First-principles data

1. rhombohedral MgGeTi₂O₆ (R3, #146): DFT (PBE) (remark: doubtful: the cell and its end members may not have kept one structure) MgTiO₃–GeTiO₃ mixing energy (R3̄ endmembers as reference) 81.14 meV/atom
2. InGaSe₂, Cd_In center in a sheet, 1 in 9: DFT (PBEsol) substitution energy 1.13 eV
3. BaSr2Cl6 (P-6): DFT (PBEsol) (remark: doubtful) harmonic average of the effective mass of holes over crystal directions 1.249 mₑ
4. rhombohedral WMoN (112̄0) (R3m, #160), 5.7 Å film: DFT (r2SCAN) (remark: doubtful: it includes the strain energy of another functional's geometry) surface energy 2.92 J/m^2
5. orthorhombic ZrTiSi₄ (Pmmn, #59): PBE+rVV10L (remark: doubtful: it includes the strain energy of another functional's geometry) heat of formation -0.63 eV per atom
6. trigonal GaAlAs₂ (P3m1, #156), Mg_Al center (site 2 of 2), 1 in 8: DFT (PBEsol) a 4.004 Å, cell length c 13.25 Å, doped-site bond distance d_avg, averaged over the 4 nearest neighbours 2.538 Å, volumetric strain based on volume per atom 0.845 %
7. rhombohedral PbSnSb₂ (112̄0) (R3m, #160), 4.1 Å film: DFT (LDA) E_vac − EF 4.21 eV
8. Al2TeSe, sheet: hybrid DFT (HSE06) (remark: doubtful) electron affinity (EA) 3.42 eV
9. rock-salt indium monophosphide (001), 16.4 Å film: DFT (PBEsol) average DOS within approximately ±0.2 eV of the Fermi level 0.577 states/eV per atom
10. triclinic CsSb₂S₄ (P1̄, #2), V_Sb× center (site 2 of 2), 28-atom cell: PBE0 theoretical energy separation between the highest filled and lowest empty states 1.472 eV, total magnetic moment per cell 1 Bohr magnetons, maximum site-projected spin moment 0.176 Bohr magnetons
11. rhombohedral magnesium germanium nitride (112̄0) (R3m, #160), 9.6 Å film: DFT (r2SCAN) electron affinity (EA) 3.98 eV
12. monoclinic W₃MoSe₄Te₄ (Pm, #6), V_Te× center (site 1 of 4), 24-atom cell, from the pure elements: rVV10 defect formation enthalpy ΔHf 2.50 eV
13. zinc-blende cadmium(II) telluride (110), 11.5 Å film: PBE+D3 electron affinity (EA) 3.86 eV; vs measured: CdTe (zinc blende, F-43m): electron affinity = 4.28 eV (300 K)
14. Au2Bi (Fd-3m): DFT (r2SCAN) average DOS within approximately ±0.4 eV of the Fermi level 0.245 states/eV per atom
15. tetragonal SrMgSe₂ (P4/mmm, #123): PET-OMAD-S (machine-learned potential) heat of formation -1.53 eV per atom
16. GaAlPSb (R3m), (11-20) surface, 8.3 Å film: DFT (LDA) electron affinity (EA) 4.29 eV
17. D022 tantalum trialuminide: PET-OMat-S (machine-learned potential) volume per atom 16.0 A^3/atom; vs measured: volume = 15.75 Å³/atom (293 K, diffraction)
18. orthorhombic Cu₃CdAl₈ (Cmmm, #65), V_Al× center (next to 6 Al, 1 Cd and 3 Cu), 24-atom cell, from the pure elements: PBE+D4 (remark: doubtful: it includes the strain energy of another functional's geometry) defect formation enthalpy ΔHf 0.81 eV
19. Th3B2C3 (P2/m), (110) surface, 10.4 Å film: DFT (PBEsol) average nearest-neighbour interatomic distance 2.012 Å, film thickness (nucleus to nucleus) 8.409 Å, shortest interatomic distance 1.453 Å
20. orthorhombic Ti₃WAl₈ (Amm2, #38), Al_Ti× center (site 3 of 3), 36-atom cell, from the pure elements: PET-MAD-S 1.6 (machine-learned potential) defect formation enthalpy ΔHf 1.48 eV
21. monoclinic Cd₄Zn₂Te₃S₃ (C2, #5): WC (remark: doubtful: it includes the strain energy of another functional's geometry) heat of formation -0.49 eV per atom
22. cubic potassium magnesium hydride (Pm3̄m, #221), Ba_K center, 1 in 8: DFT (PBEsol) (remark: doubtful) substitution energy -0.03 eV
23. orthorhombic SnSi₄CGe₄ (Imm2, #44): DFT (PBE) a 3.829 Å, cell length b 3.901 Å, cell length c 27.63 Å, density 4.294 g cm⁻³, average nearest-neighbour interatomic distance 2.326 Å, shortest interatomic distance 2.111 Å
24. orthorhombic WNbO₄ (Cmmm, #65): DFT (PBEsol) a 6.977 Å, cell length b 7.038 Å, cell length c 2.762 Å, density 8.344 g cm⁻³, average nearest-neighbour interatomic distance 1.990 Å, shortest interatomic distance 1.950 Å
25. rhombohedral Sb₅As₃ (R3m, #160): SevenNet-l3i5 (machine-learned potential) B0 33 GPa
26. orthorhombic FeSnAs (100) (Pmn2₁, #31), 7.5 Å film: DFT (PBEsol) (remark: doubtful) E_vac − EF 4.49 eV
27. corundum-type dititanium trioxide (101̄1) (R3̄c, #167), 6.3 Å film: DFT (PBEsol) E_vac − EF 3.84 eV; vs measured: Ti2O3 (R-3c): work function = 3.9 eV (single crystal, (10-12) face, UHV cleaved)
28. rhombohedral PbSiC₂ (112̄0) (R3m, #160), 5.1 Å film: DFT (PBE) E_vac − EF 4.70 eV
29. thortveitite-type indium pyrosilicate: DFT (PBEsol) mean interatomic distance between indium and its 6 nearest neighbouring atoms 2.175 Å
30. tetragonal copper monoxide (101) (P4₂/mmc, #131), 10.3 Å film: DFT (PBEsol) average DOS within approximately ±0.2 eV of the Fermi level 0.615 states/eV per atom
31. Cd4Se3S (P-43m): DFT (r2SCAN) me* 0.10 mₑ
32. orthorhombic Li₂HOI (001) (Pnma, #62), 13.2 Å film: DFT (PBE) electron affinity (EA) 2.02 eV